Simulation summary

Compound, Space group, Case, Method, Result, experimental value
Ta2O5, C2/m, +1.6% uniaxial strain along [010], PBEsol, longest center-to-vertex distance in the O coordination polyhedron 2.074 Å; average transverse strain -1.695 %, -
AgLiS, Cmcm, -2% biaxial strain in the (010) plane, PET-OMAD-S (machine-learned potential), strain energy 1.943 meV/atom; mean biaxial stress (tension positive) -0.919 GPa, -
antifluorite lithium selenide, Fm-3m, -, PET-OMAD-S (machine-learned potential), cell volume per atom 17.5 Å³/atom, volume = 18.05 Å³/atom (diffraction)
BaMoS4 (barium molybdenum sulfide), I4_1/a, -1% strain applied along the [001] axis, TPSS, directionally averaged hole effective mass (harmonic mean) 1.280 mₑ, -